Simulation summary

ordered Si$_{0.5}$Sn$_{0.5}$O$_2$ in #65 by GGA-PBEsol => formation energy -2.17 eV per atom
diiron phosphide in #62 by vdW-DF-C09 => calculated band gap 0.00 eV; vs lab value: Fe2P (P-62m): band gap = 0 eV (metallic, no gap)
Li$_3$Ag$_2$F$_5$ in #71, -0.8% biaxial strain in the (001) plane by GGA-PBEsol => calculated smallest direct gap 1.078 eV
SnSiMoO$_6$ in #146 by rev-vdW-DF2 => magnetic moment 0.22 μB per atom
Sr$_2$HfSnO$_6$ in #225 by HSE06 => calculated band gap 5.75 eV
rock-salt NbC in Fm-3m by GGA-PBEsol (remark: doubtful) => mean Fermi velocity 8.205 10⁵ m/s
La$_2$TiFeO$_6$ in #123 by revPBE (remark: doubtful: it includes the strain energy of another functional's geometry) => formation energy -2.83 eV per atom
LiCuS in #194, +3% biaxial strain in the (0001) plane by r²SCAN (remark: doubtful) => mean electronic relative permittivity 7.325, long-wavelength refractive index (mean over directions) 2.707
Zr$_7$NbN$_8$ in #12 by SevenNet-l3i5 (machine-learned potential) => volume 12.1 Å³ per atom
IrPt3Ge2Si2 in Pm, +3% biaxial strain in the (001) plane, other dimensions held by PET-MAD-S 1.6 (machine-learned potential) => energy relative to the unstrained cell 31.30 meV/atom, mean in-plane stress, positive in tension 10.03 GPa
ordered Ge$_{0.125}$Si$_{0.875}$ in #160 by GFN1-xTB (tight binding) => volume 22.2 Å³ per atom
w-BN in P63mc, +2.4% biaxial strain in the (0001) plane by PET-OMAD-S (machine-learned potential) (remark: without LO-TO splitting) => highest zone-center phonon 1080 cm⁻¹; vs lab value: unstrained BN (hexagonal, AA' stacking, P63/mmc): highest zone-centre phonon = 1367 cm⁻¹ (infrared spectroscopy)
W2MoGe2Si4 in C2/m by PET-OMAD-S (machine-learned potential) => formation energy -0.35 eV per atom
NaYIr$_5$Ag$_5$ in #35, at 6 GPa by GGA-PBEsol => longest distance from Na to its first shell of neighbours 2.946 Å, change in volume -4.158 %
Mg$_4$Al$_6$O$_{12}$S in #217 by GGA-PBE => shear modulus (Hill average) 42.18 GPa, Young's modulus (Hill average) 111.0 GPa, elastic constant C11 142.1 GPa, elastic constant C12 80.01 GPa, elastic constant C44 51.82 GPa
gadolinium aluminate in #167, +3% uniaxial strain along [1-100], other dimensions held by GGA-PBE (remark: doubtful: the cells may differ in a second way, such as a distortion that only some of them made, so their differences needn't come from the stated change) => mean distance to the nearest neighbour 1.998 Å, shortest distance from O to its first shell of neighbours 1.911 Å, longest distance from O to its first shell of neighbours 1.960 Å